According to PET-OMat-S (machine-learned potential), tetragonal LaIr₂AsSi in I4mm (remark: without LO-TO splitting) has a highest phonon wavenumber at q = 0 (without LO–TO splitting) of 365 1/cm.

According to B1WC, trigonal ordered NaTaSe₁.₅S₀.₅ in P3m1 (-1% biaxial strain parallel to (0001)) has a calculated smallest direct gap of 2.006 eV.

According to PBEsol, rhombohedral CaZrN₂ in R3̄m (in the unit cell of SrZrN₂) has a calculated band gap E_g of 0.43 eV.

According to LDA, tetragonal CrRh₂In in I4/mmm has a magnetization M of 0.00 Bohr magnetons per atom.

According to r2SCAN, Ti4InGaC2 in R-3m (on the lattice of Hf4InGaC2) has an average distance from each atom to its closest neighbor of 2.429 angstrom and a mean Ti-site bond distance (CN = 3) of 2.199 angstrom.

According to GW (G0W0@HSE06), monoclinic Pb₅ZnSe₆ in C2/m (+2% [001] uniaxial strain) has a calculated band gap E_g of 1.00 eV.

At the r2SCAN+SOC level, monoclinic Zr₁₀PdPt in C2/m shows a calculated band gap E_g of 0.00 eV.

At the LDA level, cubic TiCo₇ in Fm3̄m (-2.25% biaxial strain in (001), no Poisson relaxation) shows a D(E) averaged from about 0.2 eV below to about 0.2 eV above E_F of 1.508 states/eV per atom, a spin polarization near the Fermi level of 2.48 % and a largest local magnetic moment (spin contribution) of 1.106 μ_B.

At the r2SCAN level, orthorhombic WFeB₂ in Pnma (-1% [001] uniaxial strain) shows a calculated band gap E_g of 0.00 eV.

According to PBEsol, rock-salt TaC has a mean atomic volume of 11.0 A^3/atom. In the lab, TaC (Fm-3m) shows a volume of 11.04 Å³/atom (diffraction).

According to r2SCAN+D3(BJ)-ATM, orthorhombic Mg₄La₄BiAs₃O₂ in Amm2 has a mean atomic volume of 21.2 A^3/atom.

According to N12, monoclinic La₄Zn₄InSn₃ in Pm has a D(E) averaged from about 0.4 eV below to about 0.4 eV above E_F of 0.660 states/eV per atom.